DFT results

NbTi₃ZrN₅ in No. 107, -1.2% biaxial strain parallel to (001) by r²SCAN -> lattice constant a 3.049 Å, cell parameter along the c axis 21.93 Å, mass density 6.480 g/cm3, average distance from each atom to its closest neighbor 2.121 Å, shortest bond length from Zr to its first coordination sphere 2.156 Å, distance from zirconium to the furthest atom in its first coordination sphere 2.247 Å
alpha-AlF₃, +3% biaxial strain parallel to (0001) by PET-OMat-S (machine-learned potential) (remark: doubtful) -> average volume per atom 12 Å³ per atom [measured: unstrained AlF3 (R-3c): volume 10.92 Å³/atom (diffraction)]
AlNbTiC in No. 164, 0% unlike-species pairs, P-3m1 ordering by r²SCAN -> average volume per atom 14 Å³ per atom
CdZnO2 in R-3m by LDA -> formation energy -1.5 eV atom⁻¹
Ti2SeS in Pmm2 by GFN1-xTB (tight binding) -> average volume per atom 17 Å³ per atom
α-quartz SiO₂ in No. 154, +1.6% biaxial strain parallel to (0001) by PW91 (remark: doubtful: it includes the strain energy of another functional's geometry) -> energy relative to the unstrained structure -6.530 meV per atom
cubic BaSnO3 in Pm-3m, -1.5% uniaxial strain along [110] by PET-OMat-S (machine-learned potential) (remark: without LO-TO splitting) -> ω_max(Γ) 593 1/cm [measured: BaSnO3 (cubic perovskite, Pm-3m): highest zone-centre phonon 723 cm⁻¹ (single crystal, LO3 mode, flux-grown, far-IR spectroscopy)]
TaTiBa₂O₆ in No. 123 by PET-OMat-S (machine-learned potential) -> second-order elastic constant C44 94.44 GPa, Poisson's ratio (Voigt–Reuss–Hill average) 0.246, speed of sound (longitudinal, polycrystalline) 6.283 km/s, polycrystalline shear wave velocity 3.646 km/s, ΘD (elastic) 503.4 K